{"compound": "trigonal ZnSnSe2", "space_group": "P3m1", "system": "under 4 GPa", "method": "evGW@r2SCAN", "theoretical bandgap [eV]": 0.47}
{"compound": "tetragonal Bi2MgSr2BaO", "space_group": "I4mm", "method": "r2SCAN", "mean atomic volume [Å³/atom]": 32.6}
{"compound": "tetragonal Ni3CoGe2", "space_group": "P4mm", "system": "lattice fixed to that of PtNi3Ge2", "method": "PBEsol+SOC", "theoretical bandgap [eV]": 0.00}
{"compound": "monoclinic Ru2Bi3ScO9", "space_group": "C2/m", "system": "under 10 GPa", "method": "PBEsol", "average DOS within approximately ±0.4 eV of the Fermi level [states/eV per atom]": 0.471, "electron spin polarization in an energy window around E_F [%]": -20.03, "highest spin moment of any atom [μB]": 0.484}
{"compound": "triclinic GaCdAgTe3", "space_group": "P1", "system": "ordered Cm structure with 71% unlike-atom pairs", "method": "HSE06", "mean atomic volume [Å³/atom]": 32.4}
{"compound": "monoclinic WMoSb3", "space_group": "Cm", "method": "SOGGA11", "theoretical bandgap [eV]": 0.00}
{"compound": "Ni3GeSe4", "space_group": "Pmm2", "method": "r2SCAN", "mean atomic volume [Å³/atom]": 19.8}
{"compound": "trigonal In6N4PAs", "space_group": "P3m1", "method": "LDA", "remark": "doubtful: it includes the strain energy of another functional's geometry", "E_form [eV atom⁻¹]": -0.04}
{"compound": "BiAlCl6", "space_group": "R-3", "method": "LDA", "mean atomic volume [Å³/atom]": 22.7, "experiment": "BiAlCl6 (P21/c): volume = 29.79 Å³/atom (diffraction)"}
{"compound": "monoclinic Sn2Mg5SrO", "space_group": "Cm", "method": "MACE-MPA-0 (machine-learned potential)", "mean atomic volume [Å³/atom]": 22.2}
{"compound": "monoclinic BiYO2Te", "space_group": "P2_1/m", "system": "lattice fixed to that of LaBiO2Te", "method": "PBEsol", "optical transition energy (median) [eV]": 3.697}
{"compound": "orthorhombic NiFe7", "space_group": "Pmmm", "system": "(100)-plane biaxial strain: +1%", "method": "PBEsol", "average DOS within approximately ±0.2 eV of the Fermi level [states/eV per atom]": 1.148, "electron spin polarization in an energy window around E_F [%]": -13.57, "highest spin moment of any atom [μB]": 2.568, "elastic strain energy [meV/atom]": 1.141, "direction-averaged in-plane stress σ_ip (positive for tension) [GPa]": 1.955}
{"compound": "tetragonal Au6TaMg", "space_group": "P4/mmm", "system": "(100)-plane biaxial strain: +1.2%", "method": "r2SCAN", "average DOS within approximately ±0.2 eV of the Fermi level [states/eV per atom]": 0.525, "elastic strain energy [meV/atom]": 0.386, "direction-averaged in-plane stress σ_ip (positive for tension) [GPa]": 0.596}
{"compound": "NaCl-type BiLu", "method": "r2SCAN", "average DOS within approximately ±0.2 eV of the Fermi level [states/eV per atom]": 0.113}
{"compound": "tetragonal Al5Ni2RuCo2", "space_group": "P4mm", "system": "-3% uniaxial deformation along [001]", "method": "PBEsol", "mean atomic volume [Å³/atom]": 11.7}
{"compound": "tetragonal U2NBiS2", "space_group": "P-4m2", "method": "PBEsol", "mass density [g/cm^3]": 11.19, "average nearest-neighbour interatomic distance [Å]": 2.660, "lattice parameter a [Å]": 3.725, "lattice constant c [Å]": 8.160, "average nearest-neighbor distance at the 4-coordinate S site [Å]": 2.673}
{"compound": "scheelite-type MoCaO4", "system": "(100)-plane biaxial strain: +0.8%", "method": "SevenNet-0 (machine-learned potential)", "elastic strain energy [meV/atom]": 0.614, "direction-averaged in-plane stress σ_ip (positive for tension) [GPa]": 0.898}
{"compound": "orthorhombic Mn3NP", "space_group": "Cmcm", "method": "PBEsol", "mass density [g/cm^3]": 7.002, "average nearest-neighbour interatomic distance [Å]": 2.002, "lattice parameter a [Å]": 2.934, "b [Å]": 9.706, "lattice constant c [Å]": 6.989, "average nearest-neighbor distance at the 2-coordinate Mn site [Å]": 1.951}
{"compound": "rhombohedral ZnCu2AuSc4", "space_group": "R-3m", "method": "HSE06", "average DOS within approximately ±0.2 eV of the Fermi level [states/eV per atom]": 0.521, "isotropic shear modulus μ (Hill approximation) [GPa]": 47.91, "Hill Young's modulus E_H [GPa]": 122.2, "C11 [GPa]": 164.4, "C12 [GPa]": 59.17, "C13 [GPa]": 49.67}
{"compound": "beta-FeBiO3", "space_group": "Pnma", "system": "under 2 GPa", "method": "r2SCAN", "remark": "not the ground state", "lattice parameter a [Å]": 5.659, "b [Å]": 7.790, "lattice constant c [Å]": 5.425, "mass density [g/cm^3]": 8.687, "average nearest-neighbour interatomic distance [Å]": 2.080, "shortest Fe–X distance (X in the first shell) [Å]": 2.027, "experiment": "FeBiO3 (R3c) at ambient pressure: density = 8.37 g/cm³"}
{"compound": "hexagonal NbNaO2", "space_group": "P-6m2", "method": "r2SCAN", "CBM effective mass [m_0]": 0.99}
{"compound": "orthorhombic Pb2Y", "space_group": "Cmcm", "method": "SCAN", "average DOS within approximately ±0.2 eV of the Fermi level [states/eV per atom]": 0.465}
{"compound": "monoclinic C8H18As2O4", "space_group": "C2/m", "method": "rVV10", "mean atomic volume [Å³/atom]": 10.5}
{"compound": "Pd6PTe2", "space_group": "I4mm", "method": "r2SCAN", "E_form [eV atom⁻¹]": -0.25}